Computed values

Q: What does DFT (r2SCAN) give for the Cs2KYH6 (1 0 3) surface (P4/mmm)?
A: The ionization energy is 3.4 eV.

Q: What does DFT (r2SCAN) give for the CuV2O6 (0 1 0) surface (Pbam)?
A: The ionization energy is 7.3 eV.

Q: What does DFT (r2SCAN) give for the (001) surface of LiBa2InTe3 (Cmce)?
A: The ionization energy is 3.6 eV.

Task: estimate the r2SCAN+rVV10 result for the ZnGeTe2 (11-20) surface (P3m1).
Answer: ionization energy 5.1 eV

Task: estimate the r2SCAN+rVV10 result for the Al2Ti3Se8Br2 (0001) surface (R-3m).
Answer: ionization energy 6.6 eV

Task: estimate the r2SCAN+rVV10 result for the SnS (1 0 0) surface (P2_13).
Answer: ionization energy 4.9 eV
When SnS (orthorhombic (GeS-type, Pnma)) is measured, the ionisation energy is 4.87 eV ((100) face, XPS secondary cut-off).

Task: estimate the r2SCAN+rVV10 result for the Sr3Mg2As2Se2 (10-17) surface (R-3m).
Answer: ionization energy 4.1 eV

Q: What does DFT (r2SCAN) give for the AlTaO4 (0 0 1) surface (C2/m)?
A: The ionization energy is 7.2 eV.

Task: estimate the DFT (PBEsol) result for the pyrochlore Y2Ge2O7 (2 1 1) surface.
Answer: ionization energy 5.3 eV

Task: estimate the DFT (r2SCAN) result for the Al2S3 (0001) surface (R-3c).
Answer: ionization energy 7.3 eV

Q: What does DFT (r2SCAN) give for the (010) surface of RuTeSe (Pbca)?
A: The ionization energy is 4.9 eV.

Q: What does DFT (r2SCAN) give for the Al3SbTe6 (11-20) surface (P-31c)?
A: The ionization energy is 5.4 eV.

Q: What does r2SCAN+rVV10 give for the (110) surface of Rb5CoSe4 (Cmc21)?
A: The ionization energy is 3.0 eV.

Q: What does DFT (r2SCAN) give for the La2SnO5 (2 1 0) surface (Pnma)?
A: The ionization energy is 6.0 eV.

Task: estimate the DFT (r2SCAN) result for the Ac2GaAlO6 (1 1 0) surface (P4/mmm).
Answer: ionization energy 6.3 eV

Q: What does DFT (r2SCAN) give for the CoAlF6 (2 1 1) surface (Fm-3m)?
A: The ionization energy is 9.1 eV.

Task: estimate the r2SCAN+rVV10 result for the Ba2SrAs4 (0 1 0) surface (Fdd2).
Answer: ionization energy 3.2 eV

Task: estimate the r2SCAN+rVV10 result for the NaBiTe2 (1 0 0) surface (Fd-3m).
Answer: ionization energy 5.1 eV

Task: estimate the r2SCAN+rVV10 result for the LaI2Cl (0 1 0) surface (Cmcm).
Answer: ionization energy 6.7 eV

Q: What does DFT (r2SCAN) give for the Mg2TaN3 (1 0 -1) surface (C2/m)?
A: The ionization energy is 4.5 eV.

Q: What does DFT (r2SCAN) give for a (1 0 0)-oriented surface of PaO(BO3) (P-1)?
A: The ionization energy is 7.4 eV.

Q: What does r2SCAN+rVV10 give for the Cd2Be3Se4S (1 0 1) surface (P2_1)?
A: The ionization energy is 6.4 eV.

Task: estimate the r2SCAN+rVV10 result for the Li2BaTiSe4 (1 0 0) surface (I-42m).
Answer: ionization energy 6.4 eV

Q: What does DFT (r2SCAN) give for the CaCoAlO4 (1 0 0) surface (Pnma) (no spin)?
A: The ionization energy is 1.8 eV.